Relaxed structures from a DFT study of Ag on B's site in BN (F-43m)

They can include metastable forms and reference structures, such as a clean host or a free molecule. Learned potentials proposed many of the starting structures, and made any amorphous part.

A periodic cell (AgB63N64, charge +3, atomic moments summing to 0.8 μB), relaxed in r2SCAN with forces of up to 0.27 eV/Å left:
128
Lattice="-7.2194 0 7.2194 0 7.2194 7.2194 -7.2194 7.2194 0" pbc="T T T"
B -1.863 1.863 0
B -3.608 3.61 0.013
Ag -7.22 7.221 0.022
B -3.617 1.813 1.813
B -5.407 3.601 1.813
B -1.811 3.618 1.813
B -3.601 5.407 1.812
N -2.706 2.707 2.707
N -4.511 4.512 2.707
N -6.322 6.323 2.702
N -8.114 8.117 2.703
B -3.61 0.021 3.612
B -5.407 1.811 3.606
B -1.81 1.813 3.615
B -7.2 3.608 3.612
B -3.609 3.61 3.61
B -0.017 3.612 3.611
B -9.026 5.411 3.629
B -5.407 5.407 3.614
B -1.809 5.409 3.606
B -7.219 7.219 3.621
B -3.607 7.198 3.612
B -5.41 9.029 3.63
N -4.511 2.707 4.512
N -6.315 4.513 4.51
N -2.707 4.512 4.512
N -8.122 6.316 4.511
N -4.512 6.315 4.51
N -9.924 8.123 4.51
N -6.315 8.122 4.511
N -8.121 9.926 4.51
B -5.363 0.007 5.366
B -3.6 1.811 5.406
B -7.215 1.855 5.366
B -9.028 3.627 5.416
B -5.407 3.618 5.405
B -1.811 3.6 5.405
B -10.809 5.409 5.417
B -7.216 5.418 5.418
B -3.617 5.408 5.405
B -0.003 5.363 5.366
B -9.02 7.222 5.418
B -5.416 7.217 5.417
B -1.854 7.212 5.367
B -7.221 9.02 5.417
B -3.627 9.029 5.417
B -5.409 10.811 5.416
N -6.318 2.712 6.318
N -8.121 4.514 6.317
N -4.511 4.512 6.313
N -9.923 6.317 6.317
N -6.315 6.317 6.316
N -2.711 6.318 6.32
N -11.727 8.12 6.319
N -8.121 8.122 6.317
N -4.514 8.122 6.317
N -9.927 9.927 6.313
N -6.316 9.924 6.316
N -8.119 11.726 6.318
B -5.362 1.858 7.2
B -7.218 3.626 7.221
B -3.608 3.61 7.188
B -12.573 5.355 7.218
B -9.02 5.417 7.224
B -5.417 5.419 7.218
B -1.854 5.363 7.2
B -10.812 7.22 7.22
B -7.218 7.219 7.221
B -3.625 7.22 7.22
B -9.02 9.02 7.217
B -5.417 9.021 7.224
B -7.218 10.813 7.221
N -8.117 2.712 8.118
N -9.924 4.513 8.125
N -6.314 4.515 8.123
N -11.727 6.321 8.118
N -8.12 6.317 8.124
N -4.512 6.316 8.124
N -9.924 8.123 8.124
N -6.317 8.121 8.123
N -2.711 8.118 8.119
N -8.122 9.924 8.123
N -4.512 9.926 8.125
N -11.7 9.958 8.143
N -9.955 11.701 8.143
N -6.319 11.727 8.118
N -13.326 8.331 8.315
N -8.329 13.327 8.316
B -5.413 3.633 9.03
B -7.222 5.419 9.024
B -3.631 5.413 9.029
B -9.019 7.216 9.024
B -5.418 7.223 9.023
B -10.805 9.026 9.029
B -7.215 9.021 9.024
B -9.024 10.806 9.03
B -7.221 1.862 9.07
B -12.578 7.214 9.068
B -1.858 7.226 9.068
B -7.215 12.577 9.07
N -8.122 4.513 9.928
N -9.925 6.315 9.929
N -6.315 6.317 9.928
N -8.121 8.122 9.928
N -4.511 8.123 9.928
N -9.925 9.926 9.931
N -6.315 9.926 9.929
N -11.731 11.732 9.931
N -11.699 8.138 9.957
N -13.521 9.958 9.957
N -8.135 11.7 9.957
N -9.956 13.521 9.956
B -5.413 5.412 10.814
B -7.218 7.219 10.819
B -9.024 9.026 10.814
B -10.828 10.829 10.83
N -8.117 6.321 11.736
N -9.952 8.137 11.708
N -6.319 8.118 11.736
N -11.728 9.928 11.733
N -8.134 9.954 11.708
N -13.522 11.704 11.708
N -9.927 11.73 11.733
N -11.704 13.52 11.708
N -8.328 8.329 13.346
N -13.328 13.328 13.346
N -9.957 9.958 13.531
N -11.699 11.7 13.531

A periodic cell (AgB139N140, charge -2), relaxed in r2SCAN with forces of up to 0.13 eV/Å left:
280
Lattice="0 -10.829 -7.2194 10.829 7.2194 0 7.2194 0 10.829" pbc="T T T"
N 2.767 -8.067 -6.31
N 1.13 -9.7 -6.09
N 9.698 -4.74 -6.09
B 3.623 -9.014 -5.399
B 1.821 -7.205 -5.405
B 5.416 -7.221 -5.407
B 7.207 -5.427 -5.401
B 8.995 -3.655 -5.386
B 10.875 -1.774 -5.386
N 2.763 -9.919 -4.453
N 0.91 -8.062 -4.457
N 4.523 -8.118 -4.499
N 2.721 -6.306 -4.508
N 6.309 -6.325 -4.5
N 4.521 -4.512 -4.516
N 8.066 -4.52 -4.456
N 6.32 -2.707 -4.515
N 9.928 -2.709 -4.504
B 1.815 -9.008 -3.596
B 3.615 -7.215 -3.605
B 7.215 -7.226 -3.599
B 1.812 -5.413 -3.612
B 5.414 -5.416 -3.605
B 9.01 -5.428 -3.592
B 3.621 -3.614 -3.617
B 7.204 -3.615 -3.594
B 10.825 -3.609 -3.617
B 9.031 -1.81 -3.617
B 10.836 0.022 -3.592
N 2.712 -8.109 -2.696
N 6.317 -8.125 -2.698
N 4.514 -6.315 -2.705
N 8.114 -6.327 -2.691
N 2.72 -4.52 -2.716
N 6.306 -4.511 -2.695
N 9.921 -4.516 -2.7
N 4.528 -2.715 -2.718
N 8.119 -2.705 -2.702
N 11.728 -2.701 -2.707
N 6.321 -0.905 -2.711
N 9.923 -0.895 -2.703
N 8.121 0.9 -2.709
N 11.732 0.922 -2.693
B 3.608 -9.017 -1.804
B 5.413 -7.215 -1.805
B 3.614 -5.415 -1.806
B 7.215 -5.412 -1.804
B 10.825 -5.417 -1.804
B 1.819 -3.622 -1.818
B 5.415 -3.614 -1.803
B 9.022 -3.61 -1.807
B 12.626 -3.606 -1.814
B 3.627 -1.819 -1.819
B 7.221 -1.806 -1.806
B 10.826 -1.8 -1.81
B 5.415 -0.004 -1.807
B 9.023 0.002 -1.805
B 12.633 0.012 -1.802
B 7.22 1.802 -1.804
B 10.83 1.816 -1.8
N 1.13 -1.132 -1.13
N 4.504 -8.109 -0.911
N 8.122 -8.124 -0.9
N 2.704 -6.308 -0.903
N 6.318 -6.305 -0.914
N 9.925 -6.321 -0.898
N 4.524 -4.523 -0.901
N 8.121 -4.511 -0.901
N 11.727 -4.512 -0.903
N 2.764 -2.763 -0.911
N 6.319 -2.708 -0.901
N 9.925 -2.704 -0.903
N 13.517 -2.702 -0.919
N 4.519 -0.908 -0.906
N 8.12 -0.901 -0.9
N 11.725 -0.894 -0.905
N 6.316 0.898 -0.902
N 9.922 0.906 -0.901
N 8.116 2.701 -0.902
N 11.733 2.71 -0.902
N 9.928 4.503 -0.899
B 5.402 -9.01 -0.013
B 3.603 -7.208 -0.004
B 7.213 -7.203 -0.016
B 5.417 -5.414 -0.004
B 9.024 -5.416 0.001
B 12.632 -5.414 0.001
B 3.626 -3.626 -0.006
B 7.22 -3.61 0
B 10.828 -3.608 -0.004
B 14.417 -3.601 -0.021
B 1.833 -1.834 -0.046
B 5.413 -1.807 0
B 9.024 -1.804 -0.001
B 12.626 -1.797 -0.009
Ag -0.002 -0.001 -0.001
B 3.602 -0.004 0.001
B 7.216 -0.001 0.001
B 10.824 0.006 -0.002
B 5.405 1.796 0.004
B 9.019 1.807 0.003
B 12.63 1.815 -0.001
B 7.199 3.588 0.009
B 10.826 3.62 0.002
B 8.993 5.384 0.046
N 6.309 -8.065 0.847
N 15.283 -2.698 0.844
N 4.502 -6.301 0.895
N 8.124 -6.312 0.899
N 11.729 -6.319 0.901
N 2.704 -4.509 0.903
N 6.319 -4.51 0.902
N 9.928 -4.509 0.9
N 13.53 -4.512 0.896
N 4.517 -2.711 0.904
N 8.123 -2.706 0.903
N 11.728 -2.703 0.897
N 2.715 -0.901 0.901
N 6.317 -0.904 0.905
N 9.924 -0.901 0.903
N 13.519 -0.889 0.891
N 4.513 0.898 0.909
N 8.117 0.899 0.907
N 11.722 0.909 0.9
N 6.301 2.688 0.907
N 9.917 2.703 0.908
N 8.064 4.454 0.912
N 11.725 4.506 0.9
B 7.174 -8.996 1.776
B 5.401 -7.202 1.791
B 9.019 -7.227 1.812
B 7.219 -5.417 1.803
B 10.831 -5.414 1.804
B 5.413 -3.608 1.804
B 9.025 -3.611 1.804
B 12.636 -3.607 1.799
B 16.213 -3.563 1.773
B 3.603 -1.798 1.799
B 7.218 -1.806 1.806
B 10.829 -1.803 1.802
B 14.422 -1.788 1.787
B 1.833 0.046 1.836
B 5.41 -0.003 1.81
B 9.021 0 1.807
B 12.624 0.011 1.799
B 7.21 1.797 1.812
B 10.821 1.81 1.807
B 14.428 1.815 1.801
B 9.007 3.593 1.821
B 12.621 3.62 1.799
B 10.78 5.386 1.836
N 6.089 -9.699 2.478
N 8.12 -8.114 2.709
N 6.313 -6.31 2.701
N 9.934 -6.313 2.704
N 4.508 -4.508 2.705
N 8.124 -4.512 2.705
N 11.735 -4.51 2.703
N 15.333 -4.509 2.708
N 6.32 -2.709 2.708
N 9.928 -2.707 2.704
N 13.532 -2.701 2.698
N 4.516 -0.906 2.715
N 8.122 -0.905 2.709
N 11.728 -0.899 2.703
N 15.284 -0.843 2.695
N 6.315 0.896 2.715
N 9.922 0.9 2.711
N 13.516 0.921 2.704
N 8.11 2.69 2.721
N 11.722 2.708 2.712
N 13.531 4.515 2.706
N 11.726 6.321 2.717
N 9.915 4.455 2.766
B 7.22 -7.227 3.606
B 10.852 -7.202 3.616
B 5.412 -5.414 3.606
B 9.03 -5.42 3.606
B 12.646 -5.41 3.61
B 7.221 -3.613 3.608
B 10.835 -3.612 3.604
B 14.449 -3.607 3.606
B 5.415 -1.806 3.611
B 9.026 -1.808 3.61
B 12.639 -1.803 3.602
B 16.215 -1.773 3.56
B 3.627 0.007 3.632
B 7.218 -0.005 3.616
B 10.829 0 3.609
B 14.421 0.023 3.597
B 5.418 1.804 3.621
B 9.019 1.795 3.621
B 12.624 1.814 3.606
B 10.817 3.591 3.633
B 14.432 3.614 3.606
B 12.624 5.422 3.606
B 9.055 -8.996 3.656
N 8.128 -6.316 4.508
N 11.751 -6.303 4.513
N 6.317 -4.513 4.508
N 9.935 -4.514 4.505
N 13.539 -4.511 4.513
N 4.51 -2.708 4.51
N 8.126 -2.712 4.508
N 11.738 -2.709 4.503
N 15.335 -2.709 4.505
N 6.319 -0.907 4.516
N 9.93 -0.907 4.509
N 13.537 -0.897 4.503
N 17.15 -0.892 4.506
N 4.526 0.903 4.532
N 8.12 0.893 4.519
N 11.731 0.902 4.511
N 15.337 0.911 4.51
N 9.924 2.687 4.531
N 13.533 2.71 4.513
N 11.729 4.508 4.521
N 13.537 6.316 4.517
B 7.224 -5.424 5.406
B 10.841 -5.412 5.413
B 5.415 -3.609 5.412
B 9.032 -3.619 5.406
B 12.644 -3.61 5.41
B 7.222 -1.81 5.417
B 10.84 -1.811 5.405
B 14.449 -1.811 5.401
B 5.419 0 5.426
B 9.026 -0.008 5.42
B 12.643 -0.003 5.404
B 16.252 -0.004 5.404
B 7.219 1.801 5.424
B 10.826 1.794 5.424
B 14.441 1.808 5.413
B 9.021 3.599 5.424
B 12.632 3.612 5.418
B 14.438 5.416 5.415
N 8.127 -4.529 6.298
N 6.318 -2.713 6.31
N 9.941 -2.719 6.299
N 8.128 -0.912 6.312
N 11.75 -0.905 6.297
N 15.344 -0.903 6.312
N 6.317 0.903 6.32
N 9.932 0.893 6.318
N 13.539 0.903 6.313
N 17.145 0.908 6.318
N 11.732 2.703 6.32
N 15.341 2.711 6.317
N 13.536 4.513 6.32
N 15.337 6.315 6.314
B 7.228 -3.631 7.198
B 9.041 -1.822 7.203
B 12.644 -1.808 7.209
B 7.222 -0.004 7.229
B 10.852 -0.012 7.201
B 14.443 -0.003 7.213
B 9.018 1.792 7.229
B 12.637 1.803 7.221
B 16.245 1.806 7.218
B 10.826 3.603 7.224
B 14.442 3.613 7.223
B 16.251 5.421 7.225
N 8.131 -2.766 8.063
N 6.32 -0.901 8.113
N 9.986 -0.915 8.065
N 8.12 0.895 8.116
N 11.74 0.9 8.118
N 9.926 2.702 8.125
N 13.54 2.707 8.122
N 17.145 2.705 8.118
N 15.343 4.514 8.124
B 7.266 -1.836 8.994
B 9.056 -0.049 8.995
B 10.825 1.795 9.032
B 12.635 3.608 9.025
B 16.25 3.615 9.031
B 14.444 5.422 9.03
N 9.937 0.897 9.93
N 11.737 2.708 9.926
N 13.534 4.508 9.925

A periodic cell (AgB139N140, atomic moments summing to 1.6 μB), relaxed in r2SCAN with forces of up to 0.21 eV/Å left:
280
Lattice="0 -10.829 -7.2194 10.829 7.2194 0 7.2194 0 10.829" pbc="T T T"
N 2.747 -8.084 -6.312
N 1.09 -9.731 -6.121
N 9.739 -4.709 -6.121
B 3.629 -9.018 -5.405
B 1.815 -7.2 -5.408
B 5.416 -7.222 -5.413
B 7.202 -5.424 -5.406
B 8.981 -3.622 -5.377
B 10.84 -1.754 -5.376
N 2.745 -9.921 -4.475
N 0.907 -8.079 -4.475
N 4.52 -8.12 -4.506
N 2.716 -6.311 -4.513
N 6.312 -6.323 -4.507
N 4.519 -4.513 -4.517
N 8.085 -4.519 -4.477
N 6.318 -2.706 -4.515
N 9.927 -2.707 -4.513
B 1.812 -9.013 -3.595
B 3.613 -7.218 -3.609
B 7.218 -7.226 -3.604
B 1.809 -5.415 -3.614
B 5.414 -5.416 -3.609
B 9.015 -5.426 -3.592
B 3.619 -3.615 -3.618
B 7.205 -3.608 -3.597
B 10.826 -3.61 -3.61
B 9.021 -1.801 -3.61
B 10.827 0.021 -3.595
N 2.709 -8.115 -2.703
N 6.319 -8.125 -2.704
N 4.514 -6.318 -2.711
N 8.119 -6.324 -2.699
N 2.719 -4.524 -2.717
N 6.313 -4.512 -2.704
N 9.924 -4.514 -2.706
N 4.528 -2.716 -2.717
N 8.12 -2.705 -2.706
N 11.728 -2.704 -2.711
N 6.319 -0.903 -2.71
N 9.923 -0.897 -2.707
N 8.12 0.902 -2.709
N 11.731 0.914 -2.7
B 3.607 -9.02 -1.806
B 5.415 -7.216 -1.81
B 3.616 -5.42 -1.808
B 7.219 -5.412 -1.806
B 10.828 -5.417 -1.803
B 1.825 -3.634 -1.817
B 5.42 -3.615 -1.804
B 9.023 -3.608 -1.805
B 12.627 -3.609 -1.81
B 3.636 -1.825 -1.816
B 7.22 -1.804 -1.805
B 10.825 -1.801 -1.807
B 5.417 -0.003 -1.807
B 9.021 0.002 -1.804
B 12.632 0.007 -1.803
B 7.219 1.802 -1.806
B 10.828 1.81 -1.803
N 1.141 -1.151 -1.094
N 4.505 -8.112 -0.912
N 8.123 -8.125 -0.9
N 2.705 -6.312 -0.905
N 6.32 -6.308 -0.915
N 9.926 -6.319 -0.901
N 4.529 -4.527 -0.905
N 8.123 -4.511 -0.903
N 11.729 -4.512 -0.905
N 2.771 -2.771 -0.909
N 6.32 -2.708 -0.903
N 9.926 -2.706 -0.905
N 13.521 -2.704 -0.917
N 4.518 -0.908 -0.905
N 8.121 -0.902 -0.902
N 11.725 -0.898 -0.907
N 6.316 0.9 -0.903
N 9.923 0.905 -0.903
N 8.118 2.703 -0.904
N 11.734 2.707 -0.904
N 9.931 4.505 -0.9
B 5.402 -9.009 -0.019
B 3.603 -7.211 -0.005
B 7.218 -7.201 -0.018
B 5.421 -5.415 -0.005
B 9.026 -5.413 0
B 12.631 -5.415 -0.001
B 3.637 -3.635 -0.003
B 7.221 -3.61 0
B 10.828 -3.608 -0.002
B 14.418 -3.604 -0.021
B 1.869 -1.873 -0.03
B 5.418 -1.809 0.001
B 9.024 -1.804 -0.001
B 12.624 -1.8 -0.007
B 3.615 -0.007 0.001
B 7.218 -0.002 0
B 10.824 0.003 -0.002
B 5.412 1.798 -0.001
B 9.02 1.803 0
B 12.633 1.807 0
B 7.202 3.591 -0.001
B 10.831 3.604 0.003
B 8.98 5.368 0.015
N 6.307 -8.071 0.854
N 4.504 -6.303 0.895
N 8.124 -6.313 0.899
N 11.73 -6.318 0.901
N 2.708 -4.514 0.903
N 6.32 -4.512 0.902
N 9.928 -4.51 0.9
N 13.532 -4.511 0.898
N 4.52 -2.713 0.905
N 8.123 -2.707 0.902
N 11.729 -2.704 0.898
N 15.291 -2.694 0.855
N 2.717 -0.907 0.901
N 6.318 -0.904 0.903
N 9.925 -0.902 0.901
N 13.519 -0.89 0.892
N 4.514 0.899 0.906
N 8.119 0.9 0.903
N 11.724 0.907 0.9
N 6.308 2.695 0.903
N 9.921 2.704 0.906
N 8.083 4.472 0.909
N 11.733 4.501 0.902
B 7.177 -8.969 1.765
B 5.396 -7.193 1.793
B 9.024 -7.217 1.803
B 7.221 -5.412 1.803
B 10.83 -5.413 1.802
B 5.418 -3.61 1.806
B 9.025 -3.609 1.803
B 12.632 -3.607 1.8
B 16.193 -3.565 1.765
B 3.615 -1.809 1.806
B 7.221 -1.806 1.805
B 10.827 -1.803 1.803
B 14.413 -1.783 1.791
B 1.848 0.012 1.844
B 5.416 -0.005 1.808
B 9.023 -0.002 1.805
B 12.623 0.01 1.802
B 7.215 1.796 1.808
B 10.824 1.804 1.807
B 14.431 1.812 1.804
B 9.013 3.588 1.817
B 12.633 3.606 1.806
B 10.815 5.366 1.847
N 6.079 -9.679 2.515
N 8.117 -8.115 2.709
N 6.312 -6.31 2.703
N 9.931 -6.314 2.704
N 4.51 -4.509 2.707
N 8.124 -4.512 2.706
N 11.734 -4.511 2.703
N 15.338 -4.505 2.709
N 6.32 -2.709 2.709
N 9.928 -2.707 2.705
N 13.532 -2.701 2.701
N 4.517 -0.906 2.712
N 8.122 -0.904 2.708
N 11.728 -0.899 2.704
N 15.277 -0.836 2.701
N 6.317 0.897 2.711
N 9.924 0.9 2.709
N 13.515 0.923 2.707
N 8.115 2.695 2.714
N 11.725 2.708 2.712
N 9.919 4.471 2.747
N 13.536 4.512 2.708
N 11.729 6.318 2.708
B 9.068 -8.979 3.625
B 7.216 -7.213 3.608
B 10.848 -7.203 3.607
B 5.411 -5.409 3.609
B 9.027 -5.414 3.605
B 12.639 -5.411 3.606
B 7.221 -3.61 3.609
B 10.832 -3.61 3.604
B 14.436 -3.604 3.608
B 5.418 -1.807 3.612
B 9.025 -1.806 3.609
B 12.633 -1.8 3.605
B 16.179 -1.735 3.576
B 3.628 -0.002 3.627
B 7.22 -0.005 3.613
B 10.828 0 3.61
B 14.41 0.032 3.604
B 5.42 1.802 3.615
B 9.022 1.796 3.617
B 12.624 1.813 3.611
B 10.826 3.591 3.63
B 14.437 3.611 3.611
B 12.635 5.412 3.613
N 8.125 -6.316 4.509
N 11.744 -6.309 4.51
N 6.317 -4.511 4.51
N 9.932 -4.514 4.506
N 13.538 -4.512 4.511
N 4.512 -2.707 4.512
N 8.124 -2.71 4.51
N 11.736 -2.708 4.505
N 15.333 -2.702 4.507
N 6.319 -0.905 4.515
N 9.928 -0.905 4.511
N 13.532 -0.895 4.508
N 17.141 -0.888 4.509
N 4.521 0.902 4.523
N 8.121 0.896 4.516
N 11.729 0.903 4.513
N 15.334 0.914 4.513
N 9.925 2.695 4.524
N 13.533 2.712 4.514
N 11.731 4.51 4.517
N 13.537 6.316 4.514
B 7.22 -5.417 5.408
B 10.836 -5.411 5.41
B 5.414 -3.608 5.413
B 9.029 -3.616 5.405
B 12.637 -3.608 5.41
B 7.222 -1.808 5.415
B 10.836 -1.808 5.405
B 14.436 -1.8 5.41
B 5.419 -0.002 5.421
B 9.026 -0.005 5.417
B 12.637 0.001 5.409
B 16.239 0.009 5.413
B 7.221 1.801 5.419
B 10.828 1.799 5.421
B 14.437 1.811 5.416
B 9.024 3.602 5.421
B 12.634 3.61 5.419
B 14.44 5.413 5.416
N 8.125 -4.525 6.302
N 6.318 -2.71 6.315
N 9.938 -2.717 6.302
N 8.126 -0.909 6.316
N 11.744 -0.904 6.303
N 15.34 -0.9 6.314
N 6.317 0.904 6.32
N 9.928 0.897 6.32
N 13.537 0.905 6.316
N 17.143 0.908 6.318
N 11.732 2.706 6.32
N 15.34 2.712 6.318
N 13.537 4.513 6.319
N 15.34 6.316 6.317
B 7.224 -3.63 7.198
B 9.04 -1.822 7.197
B 12.641 -1.806 7.212
B 7.221 -0.002 7.224
B 10.85 -0.007 7.201
B 14.438 0.002 7.217
B 9.023 1.798 7.226
B 12.636 1.805 7.22
B 16.241 1.807 7.219
B 10.828 3.607 7.221
B 14.44 3.612 7.221
B 16.247 5.417 7.223
N 8.134 -2.759 8.072
N 6.324 -0.897 8.128
N 9.977 -0.918 8.076
N 8.115 0.893 8.129
N 11.736 0.901 8.119
N 9.925 2.703 8.124
N 13.538 2.708 8.122
N 17.144 2.705 8.118
N 15.343 4.515 8.124
B 7.261 -1.861 8.983
B 9.076 -0.045 8.986
B 10.832 1.801 9.023
B 12.634 3.609 9.021
B 16.244 3.607 9.023
B 14.437 5.417 9.022
N 9.931 0.894 9.931
N 11.734 2.707 9.925
N 13.535 4.51 9.924
Ag 7.217 0.003 10.766

A periodic cell (AgB139N140, charge +2, atomic moments summing to 1.6 μB), relaxed in r2SCAN:
280
Lattice="0 -10.829 -7.2194 10.829 7.2194 0 7.2194 0 10.829" pbc="T T T"
N 2.752 -8.08 -6.308
N 1.116 -9.731 -6.126
N 9.714 -4.726 -6.107
B 3.634 -9.016 -5.404
B 1.817 -7.196 -5.41
B 5.415 -7.221 -5.413
B 7.193 -5.427 -5.404
B 8.963 -3.619 -5.359
B 10.831 -1.756 -5.369
N 2.749 -9.917 -4.472
N 0.917 -8.087 -4.481
N 4.521 -8.119 -4.505
N 2.715 -6.308 -4.511
N 6.31 -6.323 -4.505
N 4.517 -4.511 -4.515
N 8.082 -4.522 -4.473
N 6.318 -2.705 -4.514
N 9.928 -2.71 -4.512
B 1.814 -9.016 -3.588
B 3.611 -7.217 -3.608
B 7.217 -7.225 -3.603
B 1.805 -5.414 -3.612
B 5.41 -5.414 -3.607
B 9.012 -5.427 -3.584
B 3.615 -3.611 -3.616
B 7.199 -3.605 -3.59
B 10.826 -3.611 -3.601
B 9.016 -1.798 -3.604
B 10.819 0.02 -3.592
N 2.71 -8.115 -2.701
N 6.319 -8.124 -2.703
N 4.512 -6.317 -2.709
N 8.119 -6.323 -2.697
N 2.715 -4.519 -2.713
N 6.311 -4.51 -2.702
N 9.925 -4.514 -2.706
N 4.524 -2.712 -2.714
N 8.12 -2.704 -2.706
N 11.73 -2.705 -2.71
N 6.319 -0.902 -2.71
N 9.924 -0.898 -2.708
N 8.12 0.902 -2.709
N 11.733 0.911 -2.702
B 3.608 -9.023 -1.805
B 5.415 -7.215 -1.809
B 3.613 -5.418 -1.805
B 7.217 -5.41 -1.803
B 10.829 -5.418 -1.802
B 1.816 -3.634 -1.814
B 5.417 -3.612 -1.8
B 9.022 -3.607 -1.802
B 12.628 -3.612 -1.808
B 3.637 -1.816 -1.817
B 7.22 -1.802 -1.802
B 10.824 -1.801 -1.803
B 5.42 0 -1.81
B 9.019 0.002 -1.803
B 12.63 0.004 -1.8
B 7.216 1.801 -1.808
B 10.822 1.807 -1.803
N 1.117 -1.099 -1.096
N 4.507 -8.114 -0.911
N 8.125 -8.122 -0.902
N 2.705 -6.313 -0.903
N 6.319 -6.308 -0.912
N 9.928 -6.318 -0.903
N 4.52 -4.519 -0.903
N 8.124 -4.51 -0.903
N 11.73 -4.512 -0.906
N 2.75 -2.749 -0.915
N 6.319 -2.707 -0.902
N 9.927 -2.705 -0.905
N 13.525 -2.705 -0.914
N 4.518 -0.905 -0.905
N 8.121 -0.901 -0.902
N 11.727 -0.899 -0.905
N 6.316 0.9 -0.904
N 9.923 0.905 -0.904
N 8.117 2.704 -0.905
N 11.732 2.707 -0.904
N 9.927 4.509 -0.899
B 5.403 -9.012 -0.026
B 3.603 -7.213 -0.003
B 7.224 -7.197 -0.021
B 5.42 -5.411 -0.003
B 9.028 -5.41 -0.002
B 12.63 -5.416 -0.004
B 3.63 -3.629 0.007
B 7.222 -3.608 0
B 10.827 -3.608 -0.003
B 14.413 -3.613 -0.025
B 1.862 -1.861 -0.005
B 5.42 -1.808 0.002
B 9.023 -1.804 0
B 12.623 -1.802 -0.006
B 3.622 -0.003 -0.001
B 7.219 -0.001 0
B 10.823 0.002 0
B 5.413 1.8 -0.003
B 9.018 1.801 0
B 12.631 1.804 0.003
B 7.194 3.585 -0.003
B 10.825 3.599 0.003
B 8.959 5.354 0.01
N 6.308 -8.078 0.859
N 4.507 -6.305 0.897
N 8.126 -6.313 0.898
N 11.732 -6.317 0.899
N 2.708 -4.512 0.904
N 6.32 -4.512 0.902
N 9.929 -4.509 0.899
N 13.533 -4.513 0.896
N 4.518 -2.712 0.905
N 8.123 -2.707 0.901
N 11.73 -2.705 0.898
N 15.298 -2.696 0.859
N 2.716 -0.903 0.901
N 6.317 -0.904 0.903
N 9.926 -0.902 0.901
N 13.524 -0.894 0.894
N 4.513 0.9 0.904
N 8.12 0.901 0.903
N 11.726 0.906 0.9
N 6.306 2.695 0.904
N 9.922 2.705 0.905
N 8.078 4.468 0.911
N 11.728 4.509 0.899
B 7.207 -8.964 1.746
B 16.181 -3.599 1.745
B 5.402 -7.191 1.791
B 9.032 -7.209 1.796
B 7.223 -5.41 1.801
B 10.831 -5.41 1.798
B 5.42 -3.611 1.808
B 9.025 -3.608 1.802
B 12.629 -3.608 1.798
B 3.62 -1.814 1.813
B 7.222 -1.806 1.805
B 10.826 -1.804 1.803
B 14.409 -1.79 1.789
B 5.419 -0.006 1.808
B 9.023 -0.002 1.804
B 12.624 0.007 1.802
B 7.214 1.794 1.807
B 10.825 1.801 1.808
B 14.434 1.81 1.807
B 9.009 3.582 1.819
B 12.636 3.602 1.812
B 1.86 0.003 1.859
B 10.814 5.356 1.863
N 6.107 -9.712 2.495
N 8.123 -8.118 2.708
N 6.316 -6.313 2.704
N 9.933 -6.314 2.703
N 4.512 -4.511 2.707
N 8.125 -4.512 2.705
N 11.735 -4.511 2.702
N 15.337 -4.51 2.707
N 6.321 -2.709 2.709
N 9.928 -2.707 2.705
N 13.534 -2.703 2.701
N 4.517 -0.907 2.712
N 8.123 -0.904 2.707
N 11.73 -0.9 2.704
N 15.299 -0.859 2.694
N 6.317 0.897 2.711
N 9.925 0.901 2.708
N 13.524 0.914 2.706
N 8.115 2.694 2.715
N 11.729 2.707 2.71
N 9.917 4.468 2.75
N 13.537 4.511 2.708
N 11.729 6.318 2.709
B 9.082 -8.968 3.613
B 7.219 -7.208 3.605
B 10.853 -7.197 3.602
B 5.412 -5.41 3.608
B 9.028 -5.41 3.603
B 12.636 -5.41 3.603
B 7.221 -3.61 3.607
B 10.83 -3.608 3.602
B 14.426 -3.606 3.606
Ag 18.035 -3.61 3.608
B 5.419 -1.811 3.611
B 9.025 -1.805 3.606
B 12.629 -1.8 3.605
B 16.181 -1.744 3.597
B 3.632 -0.008 3.632
B 7.221 -0.006 3.611
B 10.829 0 3.608
B 14.415 0.027 3.609
B 5.421 1.801 3.615
B 9.023 1.795 3.615
B 12.628 1.809 3.611
B 10.829 3.586 3.634
B 14.44 3.607 3.612
B 12.639 5.407 3.618
N 8.126 -6.316 4.509
N 11.744 -6.306 4.512
N 6.318 -4.514 4.51
N 9.931 -4.512 4.507
N 13.538 -4.511 4.511
N 4.513 -2.71 4.512
N 8.124 -2.709 4.51
N 11.735 -2.707 4.506
N 15.338 -2.707 4.506
N 6.319 -0.907 4.515
N 9.929 -0.904 4.51
N 13.536 -0.898 4.507
N 17.148 -0.898 4.506
N 4.523 0.902 4.523
N 8.122 0.897 4.515
N 11.732 0.903 4.512
N 15.338 0.908 4.512
N 9.927 2.694 4.523
N 13.536 2.709 4.513
N 11.733 4.509 4.515
N 13.539 6.314 4.513
B 7.216 -5.415 5.408
B 10.834 -5.407 5.41
B 5.412 -3.613 5.41
B 9.026 -3.613 5.404
B 12.632 -3.605 5.411
B 7.221 -1.81 5.41
B 10.835 -1.805 5.404
B 14.43 -1.797 5.415
B 5.418 -0.005 5.417
B 9.028 -0.002 5.41
B 12.637 0.004 5.409
B 16.235 0.01 5.417
B 7.223 1.803 5.414
B 10.832 1.801 5.418
B 14.437 1.81 5.415
B 9.027 3.604 5.419
B 12.636 3.608 5.417
B 14.439 5.408 5.414
N 8.125 -4.52 6.307
N 6.317 -2.712 6.314
N 9.935 -2.713 6.305
N 8.126 -0.907 6.315
N 11.743 -0.903 6.304
N 15.341 -0.901 6.314
N 6.319 0.903 6.318
N 9.931 0.899 6.317
N 13.539 0.904 6.314
N 17.144 0.904 6.317
N 11.734 2.706 6.318
N 15.341 2.709 6.317
N 13.538 4.511 6.317
N 15.339 6.314 6.315
B 7.212 -3.63 7.197
B 9.038 -1.816 7.192
B 12.639 -1.802 7.213
B 7.222 -0.001 7.209
B 10.854 0.003 7.197
B 14.436 0.003 7.218
B 9.031 1.808 7.212
B 12.639 1.808 7.216
B 16.236 1.805 7.217
B 10.832 3.611 7.216
B 14.436 3.608 7.216
B 16.238 5.408 7.211
N 8.137 -2.743 8.086
N 6.32 -0.899 8.12
N 9.971 -0.915 8.08
N 8.121 0.899 8.121
N 11.738 0.904 8.117
N 9.929 2.707 8.12
N 13.539 2.708 8.12
N 17.143 2.706 8.118
N 15.341 4.512 8.121
B 7.223 -1.855 8.974
B 9.082 -0.008 8.97
B 10.841 1.811 9.015
B 12.634 3.61 9.017
B 16.234 3.601 9.018
B 14.429 5.41 9.015
N 9.937 0.901 9.927
N 11.736 2.71 9.923
N 13.535 4.51 9.922
